{"formula": "orthorhombic InGaPSb", "sg": "Pmm2", "case": "under biaxial strain of -1.2% in the (100) plane", "xc": "vdW-DF-cx", "cell volume per atom [Å³/atom]": 27.2}
{"formula": "tetragonal NaCuO", "sg": "I4/mmm", "case": "under biaxial strain of -2.4% in the (001) plane", "xc": "PBE", "cell volume per atom [Å³/atom]": 15.1, "measured": "unstrained NaCuO (I4/mmm): volume = 15.27 Å³/atom (diffraction)"}
{"formula": "tetragonal Ti4H5", "sg": "P-42m", "xc": "PBEsol", "cell volume per atom [Å³/atom]": 8.8}
{"formula": "monoclinic TaNbP2", "sg": "C2", "xc": "PBE", "cell volume per atom [Å³/atom]": 16.0}
{"formula": "tetragonal SrHfS3", "sg": "P4mm", "xc": "PBEsol", "cell volume per atom [Å³/atom]": 24.1}
{"formula": "rhombohedral Co4GeSi3", "sg": "R3", "xc": "PBEsol", "cell volume per atom [Å³/atom]": 10.9}
{"formula": "CuPt-ordered InAlP2", "sg": "R3m", "case": "-1.5% biaxial strain in the (0001) plane", "xc": "GFN1-xTB (tight binding)", "cell volume per atom [Å³/atom]": 23.3}
{"formula": "rhombohedral Mg2TiGeO6", "sg": "R3", "xc": "SevenNet-0 (machine-learned potential)", "cell volume per atom [Å³/atom]": 10.3}
{"formula": "trigonal AuGaTe2", "sg": "P3m1", "case": "under biaxial strain of -2% in the (0001) plane", "xc": "optB88-vdW", "cell volume per atom [Å³/atom]": 31.9}
{"formula": "trigonal Ga4Te2SeS", "sg": "P3m1", "xc": "PBE+D3(BJ)", "cell volume per atom [Å³/atom]": 26.5}
{"formula": "RuMo4", "sg": "I4/mmm", "case": "at 4.5 GPa", "xc": "SevenNet-0 (machine-learned potential)", "remark": "doubtful: it relaxed to a cell whose proportions differ from the given one's by over 8%", "cell volume per atom [Å³/atom]": 15.4}
{"formula": "trigonal CaMg2Bi2", "sg": "P-3m1", "case": "[1-100] axis strained uniaxially by +1%", "xc": "PBEsol", "cell volume per atom [Å³/atom]": 29.6, "measured": "unstrained CaMg2Bi2 (P-3m1): volume = 29.57 Å³/atom (173 K, diffraction)"}